Computed values

rVV10 run on alpha-germanium monosulfide, nanosheet, 3 monolayers finished: ionization potential = 5.12 eV [observed: GeS (orthorhombic layered, Pnma): ionisation energy = 5.74 eV (XPS)]
HSE06@PBE run on wurtzite ZnTe (P63mc), (11-20) surface, 4.2 Å film finished: ionization potential = 6.08 eV [observed: ZnTe (F-43m): ionisation energy = 5.79 eV]
DFT (PBEsol) run on Zn5Se4Te (R3m), (11-20) surface, 4.0 Å film finished: ionization potential = 5.78 eV
HSE06@PBE run on aluminum tantalate (I-4m2), (100) surface plane, 3.8 Å thick layer finished: ionization potential = 8.93 eV
PBE+D3(BJ) run on wurtzite gallium arsenide (P63mc), (10-10) surface plane, 10.4 Å thick layer finished: ionization potential = 4.73 eV [observed: GaAs (F-43m): ionisation energy = 5.47 eV (vacuum-cleaved surface)]
PBE+D3(BJ) run on BiSb3Te6 (Cm), nanosheet, 2 monolayers finished: ionization potential = 4.72 eV
PBE0@PBE run on Al2TeSe, sheet (remark: doubtful) finished: ionization potential = 5.95 eV
DFT (LDA) run on ordered In0.5Ga0.5N (Pmc21), (010) surface plane, 17.5 Å thick layer finished: ionization potential = 5.49 eV
HSE06@PBE run on lithium bromide, (001) slab, ca. 14 Å thick, outermost lithium exchanged for silver finished: ionization potential = 5.75 eV
DFT (PBEsol) run on gallium selenide, nanosheet, with +2% equibiaxial strain applied in the sheet plane finished: ionization potential = 5.78 eV
DFT (PBE) run on CaMg2Sb2 (P-3m1), (0001) surface, 15.2 Å film finished: ionization potential = 3.93 eV
DFT (PBEsol) run on PtTe2 (P-3m1), (10-10) surface, 3.5 Å film finished: ionization potential = 4.67 eV
PW91 run on cubic indium phosphide (F-43m), (110) surface plane, 10.4 Å thick layer finished: ionization potential = 5.20 eV [observed: ionisation energy = 5.69 eV ((110) face, photoelectric threshold)]
DFT (PBEsol) run on InAl4P5 (R3m), (11-20) surface, 7.8 Å film finished: ionization potential = 5.66 eV
DFT (LDA) run on LuOF (R-3m), (0001) surface, 18.6 Å film finished: ionization potential = 6.86 eV
DFT (PBE) run on ordered Sn0.5Ge0.5O2 (Cmmm), (010) surface plane, 13.3 Å thick layer finished: ionization potential = 7.42 eV
PBEsol+D3 run on wurtzite GaN (P63mc), (10-10) surface, 8.3 Å film finished: ionization potential = 5.90 eV [observed: GaN (P63mc): ionisation energy = 7.5 eV (p-type; sum of electron affinity and band gap)]
hybrid DFT (HSE06) run on CuPt-ordered In0.5Ga0.5Sb, (11-20) surface plane, 8.9 Å thick layer finished: ionization potential = 4.92 eV
DFT (PBEsol) run on baddeleyite-type hafnium oxide, (010) surface plane, 5.2 Å thick layer finished: ionization potential = 3.86 eV
DFT (PBEsol) run on hafnium ditelluride (Fd-3m), (001) surface plane, 5.6 Å thick layer finished: ionization potential = 5.04 eV
DFT (PBE) run on cotunnite-type calcium hydride (Pnma), (010) surface plane, 7.1 Å thick layer finished: ionization potential = 4.56 eV
HSE06@PBE run on Li3LaCSe (P3m1), (11-20) surface plane, 8.1 Å thick layer finished: ionization potential = 3.60 eV
DFT (r2SCAN) run on Sc2BiO4Br (P4/mmm), (101) surface plane, 10.8 Å thick layer finished: ionization potential = 5.74 eV
DFT (PBE) run on zinc-blende gallium antimonide, (110) surface plane, 17.6 Å thick layer finished: ionization potential = 4.48 eV [observed: ionisation energy = 4.76 eV (single crystal, (110) face, photoelectric threshold)]